First-principles data

Formula, Space group, Case, Theory, Remark, Result, experimental value
orthorhombic ordered SrBa₁.₅Ca₀.₅NSb, Fmmm, -, PBEsol, -, shear sound speed (polycrystalline) 2.598 km s⁻¹; Debye temperature (elastic) 278.6 K, -
monoclinic ZrSi₂, C2/c, -, OFR2, -, N(E) within ~0.4 eV of E_F 0.266 states/eV per atom, -
tetragonal Ca₂ScPd₃, P4/mmm, "(101)-oriented surface, 9.6 Å thick film", r2SCAN, -, mean NN distance 2.775 Å; slab thickness between the outermost nuclei 8.488 Å; closest atom–atom distance 2.606 Å, -
Cd2Sn4SeS5, Amm2, -, r2SCAN+rVV10, -, enthalpy of formation -0.54 eV per atom, -
hexagonal RuRh₃, P6₃/mmc, "(0001)-oriented surface, 6.5 Å thick film", r2SCAN+SOC, -, surface energy σ 2.41 J m-2, -
tetragonal ScFeSi, P4/nmm, "(100)-oriented surface, 9.7 Å thick film", r2SCAN, doubtful, N(E) within ~0.2 eV of E_F 0.660 states/eV per atom; spin polarization near E_F -24.50 %; largest atomic spin magnetic moment 2.425 μB, -
tetragonal LaPdAgSn₂, P4/nmm, "(100)-oriented surface, 9.1 Å thick film", HISS, doubtful: it includes the strain energy of another functional's geometry, surface energy σ 1.09 J m-2, -
tetragonal Sc₄Co, I4/m, -, r2SCAN, -, enthalpy of formation -0.10 eV per atom, -
Hf4AlP, P4/mcc, "(101) surface, 6.1 Å film", MVS, -, work function φ 3.55 eV, -
Ca6SeTe2S3, C2, -, PBEsol, -, calculated band-gap energy 1.42 eV, -
tetragonal ordered In₀.₂₅Ga₀.₅Al₀.₂₅Sb, I4̄2m, "neutral antisite In on the Al sublattice, cell size N_atoms = 32", HSE06, -, calculated largest E_g near the Fermi energy 0.769 eV; calculated occupied-unoccupied gap 0.769 eV, -
Zn2SiO4, I-42d, "Te substituting for Si, 1 in 4", PBEsol, -, substitutional energy 6.70 eV, -
rhombohedral ZrS₂, R3̄m, "2D slab, 2-layer", HISS, -, ionization energy 7.52 eV, "ZrS2 (P-3m1): ionisation energy = 6.9 eV (single crystal, (001) face, photoemission threshold)"
monoclinic Al₆PAs₄Sb, Pm, "neutral Al vacancy (next to 3 As and 1 Sb), cell size N_atoms = 24", HSE06, -, calculated occupied-unoccupied gap 0.000 eV, -
triclinic ordered In₀.₅Ga₀.₅Se₀.₈₇₅Te₀.₁₂₅, P1, "neutral In vacancy (site 2 of 4), 32 atoms per supercell, pure elements as reference", r2SCAN+D4, doubtful: it includes the strain energy of another functional's geometry, formation energy E_f 3.07 eV, -
tetragonal ordered Mg₀.₆Hg₀.₄Se, I4̄m2, "(100)-oriented surface, 6.4 Å thick film", MS1, -, electron affinity 4.01 eV, -